Computed values

Crystal	Space group	Case	Theory	Cell volume per atom [Å³/atom]	experiment
vanadium platinum telluride (VPtTe4)	P2/m	-	PET-OMat-S (machine-learned potential)	26.8	-
TaSi5C6	P3m1	+2% (0001) biaxial strain	PET-OMat-S (machine-learned potential)	11.5	-
lutetium nickel borocarbide (LuNi2B2C)	I4/mmm	+3% (001) biaxial strain	CHGNet 0.3.0 (machine-learned potential)	10.7	-
tantalum niobium telluride (TaNbTe8)	P422	-	DFT-PBE	31.1	-
C16 Zr2Ni	I4/mcm	-	DFT-PBE	18.4	volume 18.32 Å³/atom (diffraction)
PbTiSb2	R3m	-2.4% uniaxial strain along [0001]	vdW-DF-cx	35.6	-
WMoSe3Te	P3m1	-	DFT (LDA)	20.4	-
In4PAs3	R3m	uniaxial [11-20] strain of +1.2%	GFN1-xTB (tight binding)	27.8	-